Calculated properties

FeHgO (C2/m) (spins alternating (010) planes) was studied in PBEsol, where its maximum atom-resolved spin moment equals 2.662 μB. Experiment gives Ca2CoTeO6 (P21/c) an ordered moment of 2.37 μB (for Co, at 2.2 K, by neutron diffraction, on a powder). Within PBEsol, Ca2CoTeO6 (P21/c) (spins ferromagnetic) is found to have a maximum atom-resolved spin moment of 2.524 μB. Sr2ZrRuO6 (I4/m) was studied in HSE06, where its maximum atom-resolved spin moment equals 1.562 μB. Within WC, CrAlF6 (P4/mmm) (spins parallel) is found to have a maximum atom-resolved spin moment of 2.707 μB. Hf2VS2Se4 (P-3m1) (+0.8% uniaxial strain along [0001]) was studied in HSE06+D3(BJ), where its maximum atom-resolved spin moment equals 1.316 μB, its strain energy Es equals 0.221 meV/atom and its σ (uniaxial, tension positive) equals 0.408 GPa. manganese(II) diarsenate (C2/m) (spins alternating (100) planes) was studied in HSE06, where its maximum atom-resolved spin moment equals 4.602 μB. Measurements on Pb2CoTeO6 (P21/c) find an ordered moment of 2.43 μB (for Co, at 5 K, by neutron diffraction, on a powder). Within PBEsol+SOC, Pb2CoTeO6 (R-3) (remark: doubtful: the run may have ended in a false, metastable or unconverged electronic or spin state) is found to have a maximum atom-resolved spin moment of 2.543 μB and a magnitude of the largest atomic orbital magnetic moment of 0.366 μB. TiMn2Se6 (P-3m1) (at 1 GPa) was studied in HSE06, where its maximum atom-resolved spin moment equals 3.706 μB. Within PBEsol, Ca2CuF8 (C2/m) is found to have a maximum atom-resolved spin moment of 0.507 μB. Within HSE06, CsK2Cr3Te6 (C2/m) (spins alternating (001) planes) is found to have a maximum atom-resolved spin moment of 3.432 μB. Y6IrO12 (R-3) (+4.5% uniaxial strain along [0001], other dimensions held) was studied in optPBE-vdW, where its maximum atom-resolved spin moment equals 1.574 μB. C10H10FeN4O10 (P-1) (at 3 GPa) was studied in rev-vdW-DF2+SOC, where its maximum atom-resolved spin moment equals 3.571 μB and its magnitude of the largest atomic orbital magnetic moment equals 0.167 μB. Li5IrO4 (C2/m) was studied in r2SCAN (remark: doubtful: two programs disagree under PBEsol), where its maximum atom-resolved spin moment equals 1.392 μB. Ag2MnSiSe4 (I-4) (on the lattice of Na2MnSiSe4) was studied in PBEsol (remark: doubtful: it relaxed to a cell whose proportions differ from the given one's by over 8%), where its maximum atom-resolved spin moment equals 4.122 μB. Within HSE06, MnRhCl6 (C2) (spins 120° spiral) is found to have a maximum atom-resolved spin moment of 3.917 μB and an energy relative to the solution from a ferromagnetic initial guess of 0.235 meV per Mn atom. Within HSE06, CuGeF4 (C2/c) (on the lattice of MnGeF4) is found to have a maximum atom-resolved spin moment of 0.822 μB. Within LDA, HfCrRuAl (F-43m) (spins parallel) is found to have a maximum atom-resolved spin moment of 2.617 μB. Within HSE06, BaAl2V2O8 (P-3) is found to have a maximum atom-resolved spin moment of 0.937 μB. Sc2TiInO6 (R3) (at 6 GPa) was studied in HSE06, where its maximum atom-resolved spin moment equals 0.807 μB. CoTi2VO6 (R3) was studied in PBE+U, where its maximum atom-resolved spin moment equals 2.670 μB. Within rev-vdW-DF2, MoTlOCl4 (C2) (+3% uniaxial strain along [001]) is found to have a maximum atom-resolved spin moment of 0.773 μB, a strain energy Es of 1.695 meV/atom and a σ (uniaxial, tension positive) of 0.842 GPa. Pu2SOF2 (P-4m2) (P-4m2 order with 100% unlike pairs) was studied in HSE06, where its maximum atom-resolved spin moment equals 4.504 μB. manganese fluorotitanate (P-1) (-3% biaxial strain in the (010) plane, other dimensions held) was studied in BLYP, where its maximum atom-resolved spin moment equals 4.496 μB. Within HSE06, barium vanadium trisulfide (Cmc21) is found to have a maximum atom-resolved spin moment of 1.171 μB.